KAg3Se2 (C2/m): calculated and measured properties

Band gap: calculated: PBE+D3 0.00 eV; WC 0.00 eV; LAK 0.55 eV; mBJ 0.91 eV; HSE06 with spin-orbit coupling 0.75 eV; DFT-r2SCAN 0.31 eV; DFT (LDA) 0.00 eV; DFT-HSE06 0.74 eV; DFT-PBE 0.00 eV; r2SCAN+rVV10 0.25 eV; DFT-PBEsol 0.00 eV; PBE+D3(BJ) 0.00 eV; HSE03 0.61 eV; r2SCAN+D4 0.30 eV | expt.: 1.0 eV (powder, UV-vis spectroscopy)
Volume: calculated: MACE-MPA-0 (machine-learned potential) 25.14 Å³/atom; r2SCAN+rVV10 23.44 Å³/atom; PET-OMAD-S (machine-learned potential) 23.06 Å³/atom; LAK 25.91 Å³/atom; DFT-PBEsol 22.97 Å³/atom; DFT-PBE 24.89 Å³/atom; DFT-HSE06 24.87 Å³/atom; PET-MAD-S 1.6 (machine-learned potential) 24.26 Å³/atom; DFT-r2SCAN 24.17 Å³/atom; SevenNet-l3i5 (machine-learned potential) 25.05 Å³/atom; SevenNet-0 (machine-learned potential) 25.08 Å³/atom | expt.: 23.98 Å³/atom (diffraction)